With PET-OMat-S (machine-learned potential), we obtain for rhombohedral NiB₄ in R3̄m an atomic volume of 7.3 A^3/atom.
Experimentally, unstrained CoFe (Pm-3m) has a volume of 11.66 Å³/atom (diffraction). With rVV10, we obtain for B2 CoFe in Pm3̄m (+1.6% uniaxial strain parallel to [001]) an atomic volume of 11.7 A^3/atom.
Calculations on tetragonal TaMo₂B₂ in P4/mbm (+2.4% (001) biaxial strain) with r2SCAN yield an atomic volume of 12.2 A^3/atom.
Calculations on NaAc2FeSe6 in Fm-3m with BEEF-vdW yield an atomic volume of 25.4 A^3/atom.
Calculations on cubic As₄GeS₈ in F4̄3m (at 4.5 gigapascals) with r2SCAN yield an onset of the high-absorption region (α ≥ 10/μm) of 1.869 eV, a R(589 nm) of 40.02 %, a 589 nm refractive index of 4.227, an extinction coefficient at 589 nm of 0.930, a 193 nm refractive index of 1.701 and an extinction coefficient at 193 nm of 2.186.
With HSE06, we obtain for monoclinic Mo₄Te₅S₃ in Cm a calculated VBM–CBM gap of 1.07 eV.
With r2SCAN, we obtain for orthorhombic Cu₃ClI₂ in Imm2 a directionally averaged hole effective mass (harmonic mean) of 0.610 m0, a GH of 14.84 GPa, an E_Hill of 40.21 GPa, a Poisson's ratio νH in the Hill approximation of 0.355 and a polycrystalline longitudinal elastic wave velocity vl of 3.486 km/s.
Calculations on tetragonal MgHgGe₂P₄ in I4̄ with PBEsol yield an atomic volume of 22.0 A^3/atom.
Calculations on rhombohedral LaSn₂BiO₆ in R3̄ (ε = +1.5% along [112̄0], all other strain components zero) with optB88-vdW yield a directionally averaged hole effective mass (harmonic mean) of 1.349 m0.
With PBEsol, we obtain for orthorhombic V₁₁Co in Immm (+2.4% uniaxial strain parallel to [001]) an atomic volume of 12.6 A^3/atom.
Calculations on Au6InSn in Cmmm (+1.5% shear strain between [100] and [010]) with r²SCAN-L yield a R(589 nm) of 72.57 %, a 589 nm refractive index of 1.747, an extinction coefficient at 589 nm of 4.234, a 193 nm refractive index of 1.173 and an extinction coefficient at 193 nm of 1.727.
With PBEsol, we obtain for monoclinic TiPd₂Ag₄ in C2/m (at 5 gigapascals) a D(E) averaged from about 0.2 eV below to about 0.2 eV above EF of 0.472 states/eV per atom.
With HSE06, we obtain for FeGa2S4 in P-3m1 (spins ferromagnetic) a maximum local spin moment of 3.553 μ_B.
Calculations on UCuBi2 in P4/nmm with PBEsol (remark: not the ground state) yield a bulk elastic modulus of 81 GPa.
With r2SCAN, we obtain for Pt2Ni3Al5 in P4/mmm a length of lattice vector a of 2.950 Å, a lattice parameter c of 14.71 Å, a density ρ of 9.094 g/cm^3 and a mean distance to the closest neighbouring atom of 2.523 Å.
Calculations on LiLu2RuO6 in C2/m with AK13 yield a directionally averaged hole effective mass (harmonic mean) of 2.115 m0 and a maximum local spin moment of 2.119 μ_B.
Calculations on monoclinic Y₃GeS₂ in C2/c (keeping the La₃GeS₂ lattice) with r2SCAN yield a D(E) averaged from about 0.4 eV below to about 0.4 eV above EF of 0.330 states/eV per atom.
With SevenNet-0 (machine-learned potential), we obtain for trigonal SrIrAlO₆ in P3̄1c a lowest optical phonon frequency at Γ (imaginary shown as negative) of 52.54 cm⁻¹.
Calculations on orthorhombic Mg₂STe in Pmc2₁ with PBEsol yield an atomic volume of 27.4 A^3/atom.
With r2SCAN, we obtain for tetragonal Pt₂Ni₉Ge in P4/mmm a length of lattice vector a of 3.609 Å, a lattice parameter c of 10.70 Å, a density ρ of 11.81 g/cm^3 and a mean distance to the closest neighbouring atom of 2.516 Å.
With r2SCAN, we obtain for orthorhombic PdNiCuIn in Pmmm a ΔHf of -0.22 eV atom⁻¹.
Calculations on trigonal Ti₂PdNi₃Al₂ in P3m1 (+2% uniaxial strain parallel to [11̄00]) with HSE06 yield a calculated VBM–CBM gap of 0.00 eV.
Calculations on monoclinic NiPd₂CuSn₄ in C2/m (ε = +2.4% along [001], all other strain components zero) with HSE06 yield a calculated VBM–CBM gap of 0.00 eV.
Calculations on monoclinic Hf₃ZrC₂ in Pm with r2SCAN yield a ΔHf of -0.79 eV atom⁻¹.
With r2SCAN, we obtain for triclinic Ta₃NbRu₂ in P1̄ (remark: doubtful: the cells may differ in a second way, such as a distortion that only some of them made, so their differences needn't come from the stated change) a D(E) averaged from about 0.4 eV below to about 0.4 eV above EF of 0.703 states/eV per atom and an energy relative to the Amm2 ordering of -1.984 meV per atom.
With evGW@r²SCAN, we obtain for rhombohedral In₆AlP₇ in R3m a calculated VBM–CBM gap of 1.67 eV.
With GFN1-xTB (tight binding), we obtain for a 2D form of TiS₂ (biaxially strained in plane by +3%) a strain-induced change in total energy of 11.16 meV per atom and a mean normal membrane stress (tension positive) of 1.581 N/m.
Calculations on TaMo in Fd-3m with rev-vdW-DF2 yield a Poisson's ratio νH in the Hill approximation of 0.360, a polycrystalline longitudinal elastic wave velocity vl of 4.887 km/s, an isotropic aggregate VS of 2.288 km/s and a Debye temperature derived from elastic moduli of 299.9 K.
With LDA+U, we obtain for monoclinic BaSnTi₂O₆ in Cm an average electron effective mass of 0.98 m0.
With PBEsol, we obtain for BaVMnP2 in I-4m2 (remark: doubtful) a net spin moment of 0.25 μB/atom.
Calculations on tetragonal Co₃Pt₂Pd₅ in P4/mmm with HSE06 yield a calculated VBM–CBM gap of 0.00 eV.
With HSE06+D3, we obtain for monoclinic YAlCl₆ in C2 (ε_biax = +2% in the (001) plane, all other strains zero) a calculated minimum direct band gap of 5.889 eV, a strain-induced change in total energy of 3.661 meV per atom and a mean in-plane normal stress in the tension-positive convention of 1.216 GPa.